HSE12 predicts that neutral argon in an interstitial position in tetragonal Rh5ZrSi (No. 123) (28-atom simulation cell) has an electronic density of states near the Fermi level (within about 0.4 eV) of 0.478 states/eV per atom.
DFT (LDA) gives the (0 0 1) surface of monoclinic Ga2Sr5 (No. 15) (4.0 Å slab) a WF of 1.52 eV.
DFT-PBEsol gives substitutional copper on the magnesium site in trigonal Pd2ScMg2 (No. 164) (1-in-12 replacement) an electronic density of states near the Fermi level (within about 0.4 eV) of 0.534 states/eV per atom.
BLYP predicts that the (100) surface of LaInO (P4/nmm) (10.1 Å film) has an electronic density of states near the Fermi level (within about 0.2 eV) of 0.269 states/eV per atom.
DFT (LDA) predicts that Pb substituting for In (next to 6 Cu and 6 In) in CuIn (C2/m) (1 in 15) has an electronic density of states near the Fermi level (within about 0.4 eV) of 0.270 states/eV per atom.
mBJ gives substitutional tellurium on the antimony site in monoclinic B5As3Sb2 (No. 5) (1-in-6 replacement) a computed largest spacing between adjacent energy levels near the Fermi level of 1.367 eV and a computed energy gap between occupied and unoccupied states of 0.000 eV.
DFT-PBEsol gives orthorhombic La3PAs2 (No. 71) an electronic density of states near the Fermi level (within about 0.4 eV) of 0.182 states/eV per atom.
DFT-HSE06 gives substitutional carbon on the phosphorus site (next to 2 Ga and 2 In) in monoclinic Ga2In3P2As3 (No. 8) (1-in-6 replacement) a computed largest spacing between adjacent energy levels near the Fermi level of 0.822 eV and a computed energy gap between occupied and unoccupied states of 0.000 eV.
DFT-r2SCAN gives a neutral C-on-N antisite in PtNiC6N6 (Fm-3m) (28-atom cell) a total magnetic moment per cell of 3 μB and a highest spin moment of any atom of 1.684 μB.
DFT-HSE06 predicts that Pd substituting for Rh in Ir5Rh (Amm2) (1 in 6) has an electronic density of states near the Fermi level (within about 0.4 eV) of 0.977 states/eV per atom.
DFT-r2SCAN predicts that Cr7Ge (R-3m) (close pair) has a total magnetic moment per cell of 0.000 μB.
SevenNet-l3i5 (machine-learned potential) predicts that hexagonal RuSrO3 (No. 194) has a G_H of 34.97 GPa, a Hill Young's modulus E_H of 95.84 GPa, an elastic constant C11 of 176.2 GPa, an elastic constant C12 of 98.44 GPa, an elastic constant C13 of 87.89 GPa and an elastic constant C33 of 208.2 GPa. As measured, RuSrO3 (Pnma) has a shear modulus of 60.1 GPa (sound velocities) and a Young's modulus of 161 GPa (sound velocities).